First-principles data

## Rb5AgO2S (No. 123)
PBEsol results
elastic constant C44: 5.86 GPa
Hill-averaged Poisson ratio: 0.321
isotropic aggregate VP: 3.231 km/s
transverse elastic wave velocity in the polycrystal: 1.660 km/s
elastic-constant Debye temperature TD: 176.1 K

## AlAsSiS (No. 156)
PET-MAD-S 1.6+D3(BJ) (machine-learned potential) results
elastic constant C44: 11.05 GPa
Hill-averaged Poisson ratio: 0.243

## TiAlCl6 (No. 148)
MACE-MPA-0 (machine-learned potential) results
elastic constant C44: 32.14 GPa
maximum phonon frequency at Γ (simulation cell): 308.7 cm-1
Hill-averaged Poisson ratio: 0.167
isotropic aggregate VP: 4.891 km/s
transverse elastic wave velocity in the polycrystal: 3.093 km/s
elastic-constant Debye temperature TD: 358.3 K

## FrZnAs (No. 187)
PBEsol results
elastic constant C44: 13.04 GPa
Hill-averaged Poisson ratio: 0.241
isotropic aggregate VP: 3.042 km/s
transverse elastic wave velocity in the polycrystal: 1.778 km/s
elastic-constant Debye temperature TD: 187.6 K

## LaIrAl2 (No. 160)
MACE-MPA-0 (machine-learned potential) results
elastic constant C44: 26.19 GPa
Hill-averaged Poisson ratio: 0.312
isotropic aggregate VP: 3.994 km/s
transverse elastic wave velocity in the polycrystal: 2.088 km/s
elastic-constant Debye temperature TD: 248.6 K

## HfGeO4 (No. 141)
MACE-MPA-0 (machine-learned potential) results
elastic constant C44: 74.18 GPa
Hill-averaged Poisson ratio: 0.329
isotropic aggregate VP: 6.399 km/s
transverse elastic wave velocity in the polycrystal: 3.232 km/s
elastic-constant Debye temperature TD: 473.1 K

## Ta2NbVN4 (No. 187)
PBEsol results
elastic constant C44: 242.3 GPa
Hill-averaged Poisson ratio: 0.214
isotropic aggregate VP: 7.665 km/s
transverse elastic wave velocity in the polycrystal: 4.624 km/s
elastic-constant Debye temperature TD: 703.5 K

## MgHfPtZn (No. 216)
PBEsol results
elastic constant C44: 80.23 GPa
Hill-averaged Poisson ratio: 0.336
isotropic aggregate VP: 4.162 km/s
transverse elastic wave velocity in the polycrystal: 2.069 km/s
elastic-constant Debye temperature TD: 270.8 K

## In4P3Sb (R3m)
PBEsol results
elastic constant C44: 23.50 GPa
Hill-averaged Poisson ratio: 0.303
empirically estimated Vickers hardness: 3.979 GPa
isotropic aggregate VP: 4.286 km/s
transverse elastic wave velocity in the polycrystal: 2.277 km/s
elastic-constant Debye temperature TD: 250.9 K

## TaWCr2 (No. 123)
PET-OMat-S (machine-learned potential) results
elastic constant C44: 73.43 GPa
Hill-averaged Poisson ratio: 0.329

## Ti5Pt5Ge3Si2 (No. 160)
MACE-MPA-0+D3(BJ) (machine-learned potential) results
elastic constant C44: 54.35 GPa
Hill-averaged Poisson ratio: 0.357

## Rb4ZnP2 (No. 166)
PET-MAD-S 1.6 (machine-learned potential) results
elastic constant C44: 4.74 GPa
maximum phonon frequency at Γ (simulation cell): 417.6 cm-1
Hill-averaged Poisson ratio: 0.319
isotropic aggregate VP: 2.944 km/s
transverse elastic wave velocity in the polycrystal: 1.519 km/s
elastic-constant Debye temperature TD: 150.2 K

## Ca4MgAg (P4/mmm)
PET-OMAD-S (machine-learned potential) results
elastic constant C44: 17.94 GPa
Hill-averaged Poisson ratio: 0.273

## Hf2MnIr (No. 123)
PET-OMat-S (machine-learned potential) results
elastic constant C44: 74.88 GPa
Hill-averaged Poisson ratio: 0.303
isotropic aggregate VP: 4.435 km/s
transverse elastic wave velocity in the polycrystal: 2.358 km/s
elastic-constant Debye temperature TD: 307.7 K

## Pt3Ni4 (No. 160)
MEAM (force field) results
elastic constant C44: 68.58 GPa
Hill-averaged Poisson ratio: 0.350
isotropic aggregate VP: 4.681 km/s
transverse elastic wave velocity in the polycrystal: 2.250 km/s
elastic-constant Debye temperature TD: 320.4 K

## WRh3 (Pm-3m)
PBEsol results
elastic constant C44: 209.4 GPa
Hill-averaged Poisson ratio: 0.266
isotropic aggregate VP: 6.145 km/s
transverse elastic wave velocity in the polycrystal: 3.470 km/s
elastic-constant Debye temperature TD: 477.9 K

## NiCu3Al2 (No. 156)
MACE-MPA-0 (machine-learned potential) results
elastic constant C44: 41.82 GPa
Hill-averaged Poisson ratio: 0.339

## Ga4Al3P3As4 (No. 160)
PET-OMat-S (machine-learned potential) results
elastic constant C44: 37.44 GPa
Hill-averaged Poisson ratio: 0.243
empirically estimated Vickers hardness: 6.386 GPa

## CdHg3Se4 (I-42m)
r2SCAN results
elastic constant C44: 20.86 GPa
Hill-averaged Poisson ratio: 0.376
isotropic aggregate VP: 3.078 km/s
transverse elastic wave velocity in the polycrystal: 1.374 km/s
elastic-constant Debye temperature TD: 149.3 K

## stannite Cu2ZnSnS4
MACE-MPA-0 (machine-learned potential) results
elastic constant C44: 37.52 GPa
Hill-averaged Poisson ratio: 0.330
isotropic aggregate VP: 4.743 km/s
transverse elastic wave velocity in the polycrystal: 2.390 km/s
elastic-constant Debye temperature TD: 292.0 K
experimental value: Cu2ZnSnS4 (I-4): Debye temperature = 302 K (single crystal, calorimetric, heat capacity below 7 K)

## ilmenite-type ZnSiO3
PBEsol results
elastic constant C44: 26.90 GPa
Hill-averaged Poisson ratio: 0.351

## Zr3Pt2NiAl3 (P-62m)
MACE-MPA-0 (machine-learned potential) results
elastic constant C44: 79.39 GPa
Hill-averaged Poisson ratio: 0.351
isotropic aggregate VP: 4.864 km/s
transverse elastic wave velocity in the polycrystal: 2.332 km/s
elastic-constant Debye temperature TD: 301.9 K

## CoPt2Pd (No. 123)
MACE-MPA-0 (machine-learned potential) results
elastic constant C44: 104.7 GPa
Hill-averaged Poisson ratio: 0.336
isotropic aggregate VP: 4.615 km/s
transverse elastic wave velocity in the polycrystal: 2.295 km/s
elastic-constant Debye temperature TD: 314.2 K

## NbMn4P2 (No. 136)
PET-OMat-S (machine-learned potential) results
elastic constant C44: 133.5 GPa
Hill-averaged Poisson ratio: 0.266
isotropic aggregate VP: 6.984 km/s
transverse elastic wave velocity in the polycrystal: 3.945 km/s
elastic-constant Debye temperature TD: 570.3 K

## Mn4FeAl5 (No. 123)
MACE-MPA-0 (machine-learned potential) results
elastic constant C44: 125.0 GPa
Hill-averaged Poisson ratio: 0.272
isotropic aggregate VP: 6.686 km/s
transverse elastic wave velocity in the polycrystal: 3.744 km/s
elastic-constant Debye temperature TD: 527.4 K

## Hf2CN4 (No. 164)
SevenNet-0 (machine-learned potential) results
elastic constant C44: 12.67 GPa
Hill-averaged Poisson ratio: 0.406
isotropic aggregate VP: 4.968 km/s
transverse elastic wave velocity in the polycrystal: 1.974 km/s
elastic-constant Debye temperature TD: 288.7 K

## Hf2NiZnN (No. 129)
MACE-MPA-0 (machine-learned potential) results
elastic constant C44: 96.25 GPa
Hill-averaged Poisson ratio: 0.296
isotropic aggregate VP: 4.686 km/s
transverse elastic wave velocity in the polycrystal: 2.524 km/s
elastic-constant Debye temperature TD: 348.7 K

## Sc4PtIn3 (No. 123)
MACE-MPA-0 (machine-learned potential) results
elastic constant C44: 50.77 GPa
Hill-averaged Poisson ratio: 0.300
isotropic aggregate VP: 3.961 km/s
transverse elastic wave velocity in the polycrystal: 2.119 km/s
elastic-constant Debye temperature TD: 253.0 K

## Rb3Ag3As2 (No. 166)
r2SCAN results
elastic constant C44: 11.40 GPa
Hill-averaged Poisson ratio: 0.316
isotropic aggregate VP: 2.712 km/s
transverse elastic wave velocity in the polycrystal: 1.406 km/s
elastic-constant Debye temperature TD: 150.6 K

## MgCdSeTe (No. 160)
r2SCAN results
elastic constant C44: 13.03 GPa
Hill-averaged Poisson ratio: 0.342
isotropic aggregate VP: 3.716 km/s
transverse elastic wave velocity in the polycrystal: 1.821 km/s
elastic-constant Debye temperature TD: 194.5 K

## Au5Cu3 (No. 123)
MACE-MPA-0 (machine-learned potential) results
elastic constant C44: 44.71 GPa
Hill-averaged Poisson ratio: 0.400
isotropic aggregate VP: 3.314 km/s
transverse elastic wave velocity in the polycrystal: 1.351 km/s
elastic-constant Debye temperature TD: 181.2 K

## Rb2Hg2SnI4 (No. 139)
PBEsol results
elastic constant C44: 4.91 GPa
Hill-averaged Poisson ratio: 0.308
isotropic aggregate VP: 2.118 km/s
transverse elastic wave velocity in the polycrystal: 1.117 km/s
elastic-constant Debye temperature TD: 110.3 K